Computed values

## zinc blende ZnO, +3% [001] uniaxial strain
GGA-PBEsol results
remark: without LO-TO splitting
ω_max(Γ): 398 1/cm
lab value: unstrained ZnO (P63mc): highest zone-centre phonon = 551.7 cm⁻¹ (single crystal, 10 K, inelastic neutron scattering)

## Zr2TiAuN (space group P4/mmm)
AM05 results
V/N: 16 Å³/atom

## Pt5Rh (space group P4/mmm)
HSEsol results
density of states within about 0.2 eV of the Fermi energy: 1.344 states/eV per atom

## CaSn3Se4 (space group Pm-3m)
LDA results
V/N: 25 Å³/atom

## FeSi (space group P6/mmm), fixed FeGe cell
MACE-MPA-0 (machine-learned potential) results
remark: without LO-TO splitting
ω_max(Γ): 286 1/cm
lab value: unstrained FeSi (cubic B20, P213): highest zone-centre phonon = 436 cm⁻¹ (Raman scattering)

## Ag2CuSn (space group Pmmm)
LDA results
V/N: 16 Å³/atom

## PdNiBi (space group P-62m)
r²SCAN results
wavenumber of the lowest-lying optical phonon at the Brillouin zone centre (negative if imaginary): 37.13 1/cm

## rhombohedral BN, (0001) biaxial strain, ε = -0.75%
rMS-RPBEl results
calculated lowest direct band-gap energy E_dir: 5.182 eV
lab value: BN (hexagonal (layered), P63/mmc): smallest direct gap = 6.42 eV (film, 300 K, photocurrent excitation spectroscopy)